{"compound": "Ta3B4", "space_group": "Immm", "measured": "volume 10.30 Å³/atom (diffraction)", "method": "DFT-r2SCAN", "volume [Å³ per atom]": 10.3}
{"compound": "SnSi7", "space_group": "P-43m", "method": "r2SCAN+rVV10", "volume [Å³ per atom]": 21.6}
{"compound": "La8Ge5As", "space_group": "I-4", "method": "DFT-r2SCAN", "volume [Å³ per atom]": 29.3}
{"compound": "Ti2SnO6", "space_group": "P-421m", "method": "r2SCANh", "volume [Å³ per atom]": 10.9}
{"compound": "trigonal Cr2S3", "method": "DFT-r2SCAN", "volume [Å³ per atom]": 17.3}
{"compound": "Y2RuO6", "space_group": "P2_1/c", "method": "DFT-r2SCAN", "volume [Å³ per atom]": 12.8}
{"compound": "gamma-CuMoO4", "measured": "volume 12.68 Å³/atom (diffraction)", "method": "r2SCAN+U", "volume [Å³ per atom]": 12.8}
{"compound": "SrSn3Se4", "space_group": "R-3m", "method": "optB86b-vdW", "volume [Å³ per atom]": 28.3}